crystal	space group	case	experiment	functional	calculated band gap [eV]
Co₂BaF₆	P-31m, No. 162	ε_[11-20] = +2.4%, uniaxial	-	HSE	5.06
Hf4GaSi	I422	-	-	GGA-PBEsol	0.00
LiSe₈	C2, No. 5	-	-	HSE12s	0.00
MgHg2Te3	Cmc21	-	-	HSE	1.09
Al₂BaO₄	C2, No. 5	under uniaxial strain of -3.6% in the [001] direction, other dimensions fixed	Al2BaO4 (P63): optical gap 6.5 eV (roughly, at 10 K, by ultraviolet excitation spectroscopy, on a powder)	HSE	6.11
BaAl2ZrO6	P-3m1	-	-	HSE	3.69
PtPdTi₆	Pm-3, No. 200	+1.5% (110) biaxial strain	-	HSE	0.00
AlGaScN₃	I4mm, No. 107	ε_[001] = +1.6%, uniaxial	-	HSE	1.99